Computed values

| Compound | Space group | Case | lab value | Functional | Result |
|---|---|---|---|---|---|
| Fe-Co compound FeCo4 | I4/m, No. 87 | compare: elements | - | RPBE | volume in RPBE 11.59 Å³ per atom; formation energy in RPBE 0.006 eV per atom; largest moment on an atom in RPBE 2.78 μB |
| Cu2GeTe3 | Imm2, No. 44 | compare: mixture | Cu2GeTe3 (phase not stated): formation enthalpy = -92 kJ/mol, or -0.159 eV/atom (298 K, EMF) | RPBE | volume in RPBE 28.75 Å³ per atom; formation energy in RPBE -0.103 eV per atom |
| Y2Ni5Si3 | Ibam | compare: elements | - | RPBE | volume in RPBE 15.30 Å³ per atom; formation energy in RPBE -0.694 eV per atom; largest moment on an atom in RPBE 0.00 μB |
| La-Ag-Bi compound LaAg2Bi2 | Cmcm, No. 63 | compare: mixture | - | RPBE | volume in RPBE 27.58 Å³ per atom; formation energy in RPBE -0.443 eV per atom |
| Ti5NbC4 (titanium niobium carbide) | C2/m, No. 12 | compare: mixture | - | RPBE | volume in RPBE 12.60 Å³ per atom; formation energy in RPBE -0.665 eV per atom; largest moment on an atom in RPBE 0.00 μB |
| MoCoB (molybdenum cobalt boride) | Pnma, No. 62 | compare: mixture | volume = 10.26 Å³/atom (diffraction) | RPBE | volume in RPBE 10.39 Å³ per atom; formation energy in RPBE -0.423 eV per atom |
| Mn-Ir compound Mn3Ir | P63/mmc, No. 194 | compare: elements | - | RPBE | volume in RPBE 13.76 Å³ per atom; formation energy in RPBE -0.174 eV per atom; largest moment on an atom in RPBE 3.15 μB |
| Ti5VC6 (titanium vanadium carbide) | C2/m, No. 12 | compare: elements | - | RPBE | volume in RPBE 10.12 Å³ per atom; formation energy in RPBE -0.719 eV per atom |
| C15 LaRu2 | Fd-3m | compare: mixture | volume = 19.05 Å³/atom (diffraction) | RPBE | volume in RPBE 19.52 Å³ per atom; formation energy in RPBE -0.089 eV per atom; largest moment on an atom in RPBE 0.00 μB |
| calcite LuBO3 | R-3c, No. 167 | compare: structure | volume = 11.31 Å³/atom (diffraction) | RPBE | volume in RPBE 11.93 Å³ per atom; formation energy in RPBE -2.904 eV per atom |
| Ca6ZrS8 (calcium zirconium sulfide) | Fm-3m, No. 225 | compare: mixture | - | RPBE | volume in RPBE 25.28 Å³ per atom; formation energy in RPBE -1.977 eV per atom |